First-principles data

## Hf(SeO3)2 (P21/c, monoclinic)
HSE results
ΔE_f: -1.73 eV per atom

## TlAlSe2 (I-42d)
HSEsol results
magnetic moment: 0.00 μB per atom

## LiMgGaH6 (C2)
GGA-PBEsol results
ρ: 1.95 g/cm^3

## PbBiO2I (P4/nmm, tetragonal)
HSE results
calculated E_g: 0.54 eV
lab value: PbBiO2I (alloy, I4/mmm): band gap 2.34 eV (optical absorption)

## PaUPt2 (F-43m, cubic)
r²SCAN results
ΔE_f: -0.87 eV per atom

## RaMgAcTaO6 (P21/m)
r²SCAN results
calculated E_g: 4.55 eV

## V2SI2 (I4/mmm, tetragonal)
r2SCAN+rVV10 results
ΔE_f: -0.74 eV per atom

## Cs4I3Cl (P4/mmm)
r²SCAN results
ΔE_f: -1.88 eV per atom

## FeCo2Be (Fm-3m, cubic), double counting: fixed, kelvin: 1200
PBEsol+DMFT at 1200 K with a fixed double counting, paramagnetic results
DMFT gap in the paramagnetic phase: 0.0 eV
largest long-lived local moment along one axis in paramagnetic DMFT: 2.2 μ_B
max. local √⟨m_z²⟩ (DMFT): 2.52 μ_B

## CsFe2Ni4Se2 (P4/mmm, tetragonal)
GGA-PBE results
ΔE_f: -0.29 eV per atom

## Sr2NiOsO6 (P21/c, monoclinic)
r²SCAN results
cell volume per atom: 12.1 Å³/atom

## Fe2O2(CO3) (Cmm2, orthorhombic)
GGA-PBE results
ΔE_f: -1.26 eV per atom

## Rb4Mg2FeCl11 (Amm2)
r2SCAN+U+rVV10 results
ρ: 2.81 g/cm^3
decomposition energy (negative if stable): 43 meV atom⁻¹

## Mo3S3Br (R-3, rhombohedral)
r²SCAN results
magnetic moment: 0.00 μB per atom

## UMoIr6 (P4/mmm, tetragonal)
r²SCAN results
magnetic moment: 0.15 μB per atom

## Sc4Pt4Si7 (I4/mmm, tetragonal)
r²SCAN results
ΔE_f: -0.83 eV per atom